Calculations on SrYNiO4 in Pnma with PBE+U yield an a-axis length of 6.574 Å, a length of lattice vector b of 5.577 Å and a lattice parameter c of 9.789 Å.

Calculations on Pb5CdTe6 in C2/m (+3% uniaxial strain along [010]) with DFT-PBE yield an a-axis length of 23.51 Å, a length of lattice vector b of 4.734 Å, a lattice parameter c of 7.897 Å, a ρ_calc of 7.647 g/cm3, a mean distance to the closest neighbouring atom of 3.187 Å and a shortest bond length from Cd to its first coordination sphere of 3.079 Å.

With DFT-PBEsol, we obtain for HfZrTi2O8 in Imm2 an a-axis length of 6.669 Å, a length of lattice vector b of 6.680 Å, a lattice parameter c of 6.172 Å, a ρ_calc of 5.960 g/cm3, a mean distance to the closest neighbouring atom of 1.964 Å and a shortest bond length from Hf to its first coordination sphere of 2.053 Å.

With DFT-PBE, we obtain for In2Si2O7 in C2/m an a-axis length of 6.720 Å, a length of lattice vector b of 8.753 Å, a lattice parameter c of 4.765 Å, a ρ_calc of 4.835 g/cm3, a mean distance to the closest neighbouring atom of 1.733 Å and a β (conventional cell) of 102.9 °. As measured, it has a = 6.626, b = 8.604, c = 4.707 Å (single crystal, 300 K, single-crystal X-ray diffraction, on the paper's own axes) and a density of 5112 kg/m³.

Calculations on IrCoSi2 in P2_1 with DFT-PBE yield an a-axis length of 4.599 Å, a length of lattice vector b of 4.633 Å, a lattice parameter c of 4.625 Å, a ρ_calc of 10.36 g/cm3, a mean distance to the closest neighbouring atom of 2.373 Å and a β (conventional cell) of 90.09 °.

Calculations on ordered W0.5Mo0.5Al5 in P312 (-1% uniaxial strain along [11-20]) with DFT-PBE yield an a-axis length of 4.911 Å, a lattice parameter c of 8.901 Å, a ρ_calc of 4.939 g/cm3, a mean distance to the closest neighbouring atom of 2.753 Å, a shortest bond length from Mo to its first coordination sphere of 2.748 Å and a largest Mo–ligand distance in the first coordination shell of 2.847 Å.

With DFT-PBE, we obtain for MgSiO3 in R32 (+1.2% uniaxial strain along [1-100]) an a-axis length of 4.934 Å, a lattice parameter c of 12.88 Å, a ρ_calc of 3.714 g/cm3, a mean distance to the closest neighbouring atom of 1.853 Å, a shortest bond length from Si to its first coordination sphere of 1.814 Å and a largest Si–ligand distance in the first coordination shell of 1.848 Å. Measurements on unstrained MgSiO3 (phase not stated) find a density of 3.192 g/cm³ (298 K, monoclinic crystals).

Calculations on a two-dimensional structure of BN with DFT-PBE yield an a-axis length of 2.511 Å, a mean distance to the closest neighbouring atom of 1.450 Å, a thickness between the outermost atoms of 0.000 Å, a shortest bond length from N to its first coordination sphere of 1.450 Å and a largest N–ligand distance in the first coordination shell of 1.450 Å.

With DFT-PBEsol, we obtain for GaHfN2F in P-6m2 an a-axis length of 3.385 Å, a lattice parameter c of 6.060 Å, a ρ_calc of 8.154 g/cm3 and a mean distance to the closest neighbouring atom of 1.966 Å.

With PBE+D3(BJ), we obtain for Cd2Ti2P3Cl3 in C2/m (at 6 GPa) an a-axis length of 16.20 Å, a length of lattice vector b of 3.464 Å, a lattice parameter c of 6.526 Å, a ρ_calc of 4.762 g/cm3, a mean distance to the closest neighbouring atom of 2.450 Å and a shortest bond length from P to its first coordination sphere of 2.356 Å.

Calculations on LaLuAl2O6 in Imm2 with DFT-PBEsol yield an a-axis length of 5.282 Å, a length of lattice vector b of 7.454 Å, a lattice parameter c of 5.287 Å, a ρ_calc of 7.399 g/cm3, a mean distance to the closest neighbouring atom of 1.973 Å and a shortest bond length from La to its first coordination sphere of 2.321 Å.

With DFT-PBEsol, we obtain for Ni2AgIn in P-6m2 (-1.5% biaxial strain in the (0001) plane) an a-axis length of 4.928 Å, a lattice parameter c of 8.866 Å, a ρ_calc of 9.084 g/cm3, a mean distance to the closest neighbouring atom of 2.539 Å, a shortest bond length from In to its first coordination sphere of 2.600 Å and a largest In–ligand distance in the first coordination shell of 3.184 Å.